A15 Nb3Pt [Pm-3n], -3% biaxial strain in the (110) plane / PBEsol / average DOS within approximately ±0.2 eV of the Fermi level: 1.153 states/eV per atom / energy difference ΔE with respect to the unstrained lattice: 34.39 meV per atom / average in-plane stress (tensile positive): -11.39 GPa
Co₂NiSi₂ [R3m] / HSE12 / average DOS within approximately ±0.2 eV of the Fermi level: 0.311 states/eV per atom
Ti2Mo2CN [Imm2], -1.5% biaxial strain in the (100) plane / SCAN / average DOS within approximately ±0.2 eV of the Fermi level: 0.867 states/eV per atom
Sc3Ti2N4 [R-3m], on the lattice of Sc3Zr2N4 / r2SCAN / average DOS within approximately ±0.2 eV of the Fermi level: 0.427 states/eV per atom
NbWTe₄, 2D form, +2% in-plane uniaxial strain perpendicular to the shortest lattice vector / WC / average DOS within approximately ±0.2 eV of the Fermi level: 0.685 states/eV per atom
ScTiMn2 [P4/mmm] / r2SCAN (remark: doubtful) / average DOS within approximately ±0.2 eV of the Fermi level: 1.195 states/eV per atom / average electron speed at the Fermi level: 2.881 10⁵ m/s / electron spin polarization in an energy window around E_F: -47.60 % / maximum local spin moment: 3.464 Bohr magnetons
CrMo₃C₂N₂ [P3m1] / TASK / average DOS within approximately ±0.2 eV of the Fermi level: 0.356 states/eV per atom
Pt4Co4Al [I4/mmm] / r2SCAN / average DOS within approximately ±0.2 eV of the Fermi level: 0.535 states/eV per atom / electron spin polarization in an energy window around E_F: -51.71 % / Voigt–Reuss–Hill shear modulus: 90.89 GPa / Young's modulus (Voigt–Reuss–Hill average): 238.0 GPa / elastic modulus C11: 344.8 GPa / elastic modulus C12: 100.2 GPa
TiVB2 [Pmc21] / LDA / average DOS within approximately ±0.2 eV of the Fermi level: 0.439 states/eV per atom
Si₇C₃ [Cm] / r2SCAN / average DOS within approximately ±0.2 eV of the Fermi level: 0.112 states/eV per atom
CTe₂ [Cmce], under 3 GPa pressure / vdW-DF-C09 / average DOS within approximately ±0.2 eV of the Fermi level: 0.197 states/eV per atom
YNi₂B₂ [Fddd] / BEEF-vdW / average DOS within approximately ±0.2 eV of the Fermi level: 0.568 states/eV per atom
La₃B₂C₂N₂ [C2/m], +0.5% (100) biaxial strain / r2SCAN / average DOS within approximately ±0.2 eV of the Fermi level: 0.226 states/eV per atom / energy difference ΔE with respect to the unstrained lattice: 0.405 meV per atom / average in-plane stress (tensile positive): 0.944 GPa
fct FePt, under 4 GPa pressure / r2SCAN / average DOS within approximately ±0.2 eV of the Fermi level: 0.556 states/eV per atom / average electron speed at the Fermi level: 5.850 10⁵ m/s / electron spin polarization in an energy window around E_F: -54.03 % / maximum local spin moment: 3.324 Bohr magnetons; vs measured: FePt (P4/mmm): ordered moment = 2.8 μB (for Fe, by neutron diffraction, on a bulk sample)
TiMo₃ [Fm3̄m], +2% (111) biaxial strain / vdW-DF / average DOS within approximately ±0.2 eV of the Fermi level: 0.807 states/eV per atom / average electron speed at the Fermi level: 5.537 10⁵ m/s
Nb₅WMn₄ [P4/mmm] / PBEsol / average DOS within approximately ±0.2 eV of the Fermi level: 0.613 states/eV per atom
LaTa₂Sn₂ [I4/mmm], cell parameters taken from LaTa₂Ge₂ / rMS-RPBEl / average DOS within approximately ±0.2 eV of the Fermi level: 0.340 states/eV per atom
In2AlAs3 [Cm], on the lattice of In2AlSb3 / v2-sregTM (remark: doubtful) / average DOS within approximately ±0.2 eV of the Fermi level: 0.341 states/eV per atom
rock-salt SnP [Fm-3m] / PBEsol+SOC / average DOS within approximately ±0.2 eV of the Fermi level: 0.321 states/eV per atom
Ag₂CeN₂ [P3̄m1], -2.4% (0001) biaxial strain / PBEsol / average DOS within approximately ±0.2 eV of the Fermi level: 0.284 states/eV per atom / energy difference ΔE with respect to the unstrained lattice: 10.02 meV per atom / average in-plane stress (tensile positive): -4.237 GPa
WSnS₂Se₂ [R3m], under 3 GPa pressure / rev-vdW-DF2 / average DOS within approximately ±0.2 eV of the Fermi level: 0.321 states/eV per atom
Na₂LiNiH₆ [Fm3̄m], under 6 GPa pressure / r2SCAN / average DOS within approximately ±0.2 eV of the Fermi level: 0.255 states/eV per atom
B2 IrAl [Pm-3m] / r²SCAN+SOC / average DOS within approximately ±0.2 eV of the Fermi level: 0.204 states/eV per atom
MoPd₄Ag [Pmmm], +1.2% (010) biaxial strain / PBEsol / average DOS within approximately ±0.2 eV of the Fermi level: 0.587 states/eV per atom / energy difference ΔE with respect to the unstrained lattice: 2.954 meV per atom / average in-plane stress (tensile positive): 2.632 GPa
BaTi₂HfO₆ [P4/mmm] / r2SCAN / average DOS within approximately ±0.2 eV of the Fermi level: 0.471 states/eV per atom
SiSn [Pm3̄m] / TASK / average DOS within approximately ±0.2 eV of the Fermi level: 0.477 states/eV per atom / average electron speed at the Fermi level: 15.14 10⁵ m/s
TiPtNiCd [I4̄m2], cell parameters taken from TiPtNiZn / LAK / average DOS within approximately ±0.2 eV of the Fermi level: 0.329 states/eV per atom / average electron speed at the Fermi level: 2.295 10⁵ m/s / maximum local spin moment: 0.073 Bohr magnetons
La₂FeAlSe₆ [Fm3̄m] / PBEsol / average DOS within approximately ±0.2 eV of the Fermi level: 0.652 states/eV per atom / electron spin polarization in an energy window around E_F: -67.86 %
PtAg₅ [P6̄2m] / LDA / average DOS within approximately ±0.2 eV of the Fermi level: 0.320 states/eV per atom
MgCdTe₂ [P4/mmm] / LDA / average DOS within approximately ±0.2 eV of the Fermi level: 0.322 states/eV per atom / average electron speed at the Fermi level: 4.420 10⁵ m/s / Voigt–Reuss–Hill shear modulus: 27.26 GPa / Young's modulus (Voigt–Reuss–Hill average): 70.67 GPa / elastic modulus C11: 91.76 GPa / elastic modulus C12: 47.15 GPa
BaMgNi₅P₂ [P4/mmm], uniaxial strain ε = +0.5% along [110] / PBEsol / average DOS within approximately ±0.2 eV of the Fermi level: 0.654 states/eV per atom / energy difference ΔE with respect to the unstrained lattice: 0.003 meV per atom / σ_uniaxial (tensile > 0): 0.086 GPa
Zr2VRh3 [Immm] / r2SCAN / average DOS within approximately ±0.2 eV of the Fermi level: 0.829 states/eV per atom